Computed values

Experiment gives MnPd (CuAuI type, P4/mmm) an ordered moment of 4.4 μB (for Mn, 298 K, neutron diffraction). MnPd in P4/mmm was studied in LAK (remark: doubtful: the run may have ended in a false, metastable or unconverged electronic or spin state), where its DOS within ~0.4 eV of E_F equals 0.336 states/eV per atom and its maximum atom-resolved spin moment equals 4.054 μ_B. TlPd₅Se in P4/mmm was studied in PBEsol, where its lowest zone-centre optic mode frequency (negative when imaginary) equals 85.42 1/cm. ε-TiH₂ in I4/mmm was studied in vdW-DF2, where its lowest zone-centre optic mode frequency (negative when imaginary) equals 987.5 1/cm. MgGeAs2 in I-42d (on the lattice of MgSiAs2) was studied in WC, where its stiffness matrix element C13 equals 64.84 GPa, its stiffness matrix element C33 equals 73.42 GPa, its stiffness matrix element C44 equals 36.61 GPa, its Hill-averaged Poisson ratio equals 0.360, its polycrystalline longitudinal sound velocity equals 4.841 km/s and its speed of sound (shear waves, polycrystal) equals 2.261 km/s. Ga₄As₂N₃Sb₃ in Cm was studied in r2SCAN, where its calculated density equals 5.668 g cm⁻³, its ⟨d_NN⟩ equals 2.156 angstrom, its lattice parameter a equals 19.38 angstrom, its cell length b equals 3.116 angstrom, its c equals 8.178 angstrom and its lattice angle β of the conventional cell equals 97.36 deg. When WSSe (alloy, P63/mmc) is measured, the optical gap is 1.77 eV (1 layer, micro-photoluminescence peak). Within HSE06@PBE, WSSe in Pm is found to have a calculated lowest direct band-gap energy E_dir of 1.651 eV. Ga₂Zn₂Au in Ccc2 (ε_biax = -1% in the (010) plane) was studied in PBE+D3 (remark: doubtful: the k-mesh, or the interpolation on it, may be too coarse), where its DOS within ~0.2 eV of E_F equals 0.299 states/eV per atom. Within LDA+U, Mn₂SrBaO₆ in P-6m2 (-2.4% uniaxial deformation along [1-100]) (remark: not the ground state) is found to have a magnetization M of 0.60 μ_B/atom.